DFT results

- CsFeS$_2$ (Immm), (001) in-plane biaxial strain of -3%: PBE lattice constant a 5.167 Å, lattice constant b 7.003 Å, lattice constant c 12.79 Å, density 3.630 g/cm³, mean distance to the nearest neighbour 2.529 Å, shortest distance from Fe to its first shell of neighbours 2.193 Å; vs experiment: CsFeS2 (Immm): a = 5.42, b = 7.13, c = 11.92 Å (diffraction, on the paper's own axes); unstrained CsFeS2 (Immm): density = 3.64 g/cm³ (X-ray density, X-ray diffraction)
- Rb2Cr2O7 (C2/c): LDA shortest distance from Rb to its first shell of neighbours 2.783 Å, longest distance from Rb to its first shell of neighbours 3.001 Å
- HfCu2Al (P4mm), on the lattice of TiCu2Al: LDA density of states within about 0.2 eV of the Fermi level 0.553 states/eV per atom, mean Fermi velocity 4.636 10⁵ m/s
- W$_6$Ir$_5$Pt (Pmm2), P = 2.5 GPa: PBEsol density of states within about 0.4 eV of the Fermi level 0.558 states/eV per atom
- Li$_2$BiSbS$_4$ (Pmma): HSEsol calculated band gap 0.00 eV
- CaTiO3 (Pm-3m), on the lattice of PbTiO3: LDA shear modulus (Hill average) 99.45 GPa, Young's modulus (Hill average) 245.8 GPa, elastic constant C11 302.5 GPa, elastic constant C12 81.26 GPa, elastic constant C44 92.62 GPa; vs experiment: unstrained CaTiO3 (Pnma): shear modulus = 105.5 GPa (polycrystal, pulse-echo ultrasonics)
- TiWC$_2$ (R-3m): PBEsol volume 10.0 Å³/atom
- WMoS$_4$ (P-6m2), (0001) in-plane biaxial strain of +2%: PBE+D3(BJ) volume 17.9 Å³/atom
- Ge$_3$Sn (C2/m): PBEsol density 5.439 g/cm³, mean distance to the nearest neighbour 2.509 Å, lattice constant a 15.46 Å, lattice constant b 4.158 Å, lattice constant c 7.204 Å, β of the conventional cell 117.4 °
- Zr$_2$Ta (P3m1): EAM (force field) shear modulus (Hill average) 41.81 GPa, Young's modulus (Hill average) 113.3 GPa, elastic constant C11 205.6 GPa, elastic constant C12 105.3 GPa, elastic constant C13 84.15 GPa, elastic constant C33 213.6 GPa
- Si$_3$C (R3m), under uniaxial strain of -1.5% in the [1-100] direction: PBE density of states within about 0.2 eV of the Fermi level 0.197 states/eV per atom, mean Fermi velocity 6.858 10⁵ m/s, energy relative to the unstrained cell 1.403 meV/atom, uniaxial stress, positive in tension -1.591 GPa
- theta-Al2O3 (C2/m): PBE volume 9.6 Å³/atom; vs experiment: volume = 9.37 Å³/atom (diffraction)
- Fe$_4$PtNi$_5$ (P2/m), (100) in-plane biaxial strain of -1.5%: PBEsol density of states within about 0.2 eV of the Fermi level 0.797 states/eV per atom, spin polarisation near the Fermi level -46.65 %, largest spin moment on one atom 2.688 μB, energy relative to the unstrained cell 7.870 meV/atom, mean in-plane stress, positive in tension -7.273 GPa
- NbMoCo6 (P4/mmm): TPSS net moment 0.26 μB/atom
- Ag$_4$OS (P-43m): PBE lowest optical phonon at the zone centre (negative if imaginary) 29.18 cm⁻¹
- SnGeSe$_2$ (Cmc2$_1$): GLLB-SC calculated band gap 0.45 eV
- Ge2SeTe (Cm): r²SCAN shortest distance from Se to its first shell of neighbours 2.609 Å, longest distance from Se to its first shell of neighbours 3.243 Å
- hcp cobalt: AM05 density of states within about 0.2 eV of the Fermi level 0.851 states/eV per atom, mean Fermi velocity 3.480 10⁵ m/s, spin polarisation near the Fermi level -61.77 %, largest spin moment on one atom 1.544 μB; vs experiment: ordered moment = 1.71 μB (powder, for Co)
- lead scandium niobate (Amm2): MACE-MPA-0 (machine-learned potential) volume 14.5 Å³/atom
- LiPbTiH$_6$ (F-43m): PBE lowest optical phonon at the zone centre (negative if imaginary) -414.4 cm⁻¹
- δ′-niobium nitride (P6$_3$/mmc), under uniaxial strain of +1% in the [0001] direction: LDA volume 10.2 Å³/atom; vs experiment: unstrained NbN (P63/mmc): volume = 10.55 Å³/atom (diffraction)
- Al$_2$PSb (R3m), (0001) in-plane biaxial strain of +0.5%: LDA (remark: without LO-TO splitting) top optical phonon 419 cm-1
- MoB2 (P63/mmc), +2.25% uniaxial strain along [1-100], other dimensions held: PET-MAD-S 1.6 (machine-learned potential) energy relative to the unstrained cell 7.093 meV/atom, uniaxial stress, positive in tension 10.83 GPa
- TiSiO4 (I41md), -1.5% biaxial strain in the (100) plane: PBE mean electron mass 1.90 m_e
- PdHfO$_3$ (R-3): AM05 density of states within about 0.2 eV of the Fermi level 1.053 states/eV per atom
- Sr$_2$HfTiO$_6$ (P4/mmm), under uniaxial strain of +1.5% in the [100] direction: PBEsol hole mass (harmonic mean over directions) 1.228 m_e, energy relative to the unstrained cell 2.202 meV/atom, uniaxial stress, positive in tension 3.865 GPa
- Ta$_2$Se$_5$ (Pmm2): PBE (remark: doubtful: it includes the strain energy of another functional's geometry) energy of formation -0.36 eV/atom
- AsBrNa4 (#139), -2% biaxial strain in the (001) plane: vdW-DF-C09 (remark: without LO-TO splitting) top optical phonon 231 cm-1
- silver aluminum selenide (Pm): PBEsol energy of formation -0.22 eV/atom
- Cd2SnSe3 (P-3m1): PBE energy of formation -0.48 eV/atom
- HgZnS$_2$ (P3m1), (10-10) in-plane biaxial strain of +1%: PBE+D3(BJ) (remark: without LO-TO splitting) top optical phonon 324 cm-1
- TaSe2, sheet, +1.5% uniaxial strain along a shortest lattice vector, other dimensions held: r²SCAN density of states within about 0.2 eV of the Fermi level 0.777 states/eV per atom, energy relative to the unstrained cell 2.547 meV/atom, uniaxial stress, positive in tension 1.529 N/m